Computed values

DFT (PBEsol) run on Hf2CP (space group R-3m) finished: mean atomic volume = 15 Å^3/atom
PBEsol0 run on tetragonal LuScAl2O6 (space group I-42m, tetragonal), on the lattice of LaScAl2O6 finished: calculated electronic band gap = 5.3 eV
hybrid DFT (HSE06) run on tetragonal TiSnS4 (space group I-4m2, tetragonal), at 3 GPa finished: calculated minimum direct band gap = 1.302 eV
LAK run on orthorhombic CuAl2 (space group Cmcm, orthorhombic) finished: density of states within about 0.2 eV of the Fermi energy = 0.332 states/eV per atom
PET-MAD-S 1.6 (machine-learned potential) run on ZrTiPd2Sn2 (space group P-4m2) finished: bulk modulus = 119 GPa
WC run on rhombohedral Cs2ZrBr3I3 (space group R3m, rhombohedral), +1% biaxial strain in the (0001) plane finished: calculated minimum direct band gap = 2.027 eV
PBE+D3(BJ) run on trigonal HfReS2Se2 (space group P3m1, trigonal) finished: formation energy per atom = -0.8 eV per atom
PET-OMat-S (machine-learned potential) run on orthorhombic Cd2GaTaBi4 (space group Pmm2, orthorhombic) finished: lowest zone-centre optic mode frequency (negative when imaginary) = 21.87 1/cm
DFT (PBEsol) run on cubic ZnO (space group F-43m, cubic), +3.6% shear strain between [001] and [110] finished: directionally averaged hole effective mass (harmonic mean) = 0.367 m_0, E_strain = 3.066 meV/atom, shear component of the stress tensor = 2.300 GPa; vs experiment: unstrained ZnO (wurtzite, P63mc): hole mass = 0.59 m_e
MACE-MPA-0 (machine-learned potential) run on rhombohedral ScIn2GaO6 (space group R3, rhombohedral) finished: second-order elastic constant C44 = 65.08 GPa, νH = 0.316, aggregate compressional wave velocity VP = 6.452 km/s, transverse sound velocity vt of the polycrystalline aggregate = 3.349 km/s, Debye temperature ΘD from the average sound velocity = 486.3 K
PBE+D3 run on demicheleite-(Cl) (BiSCl) (space group Pnma), at 6 GPa finished: mean atomic volume = 23 Å^3/atom; vs experiment: BiSCl (Pnma) at ambient pressure: volume = 25.79 Å³/atom (diffraction)
rev-vdW-DF2 run on SnGe7S2Se6 (space group Pm), -0.8% biaxial strain in the (001) plane finished: directionally averaged hole effective mass (harmonic mean) = 0.467 m_0, E_strain = 1.021 meV/atom, direction-averaged in-plane stress σip (positive for tension) = -0.790 GPa
MACE-MPA-0 (machine-learned potential) run on trigonal GeSiO4 (space group P312, trigonal) finished: mean atomic volume = 17 Å^3/atom
PET-MAD-S 1.6 (machine-learned potential) run on monoclinic Ga6AsSb5 (space group Cm, monoclinic) finished: formation energy per atom = -0.3 eV per atom
WC run on rhombohedral NiZn (space group R-3m, rhombohedral), started as C2/m finished: density of states within about 0.2 eV of the Fermi energy = 0.737 states/eV per atom, mean Fermi speed = 4.300 10⁵ m/s, ΔE relative to the CsCl-type structure = 132.2 meV/atom
HSE06@PBE run on beta-Si3N4 (space group P63/m, hexagonal) finished: calculated electronic band gap = 5.9 eV; vs experiment: Si3N4 (amorphous): band gap = 5.0 eV (stoichiometric)
HSE06@PBE run on orthorhombic HfZr3O8 (space group Pmm2, orthorhombic), +1.6% biaxial strain in the (100) plane finished: calculated minimum direct band gap = 6.193 eV
DFT (PBEsol) run on monoclinic IrPt3Si4 (space group Pm, monoclinic) finished: formation energy per atom = -0.7 eV per atom
DFT (PBE) run on monoclinic YAl2N3 (space group Cm, monoclinic), on the lattice of InAl2N3 finished: calculated electronic band gap = 2.5 eV
DFT (PBE) run on rhombohedral VMoN2 (space group R-3m, rhombohedral) (remark: doubtful) finished: density of states within about 0.2 eV of the Fermi energy = 0.855 states/eV per atom, mean Fermi speed = 3.909 10⁵ m/s
DFT (r2SCAN) run on rhombohedral In6WO12 (space group R-3, rhombohedral), -1% uniaxial strain along [1-100] finished: E_strain = 0.688 meV/atom, applied uniaxial stress (σ > 0 for tension) = -1.581 GPa
DFT (PBE) run on hexagonal NbSiC2 (space group P63mc, hexagonal) finished: density of states within about 0.2 eV of the Fermi energy = 0.407 states/eV per atom
LDA (VWN) run on tetragonal PbO (space group P4/nmm, tetragonal), on the lattice of SnO finished: calculated electronic band gap = 0.5 eV; vs experiment: unstrained PbO (α-PbO litharge, tetragonal, P4/nmm): band gap = 1.92 eV
LAK run on monoclinic In3GaTeSe3 (space group Cm, monoclinic), +2% uniaxial strain along [001] finished: directionally averaged hole effective mass (harmonic mean) = 0.225 m_0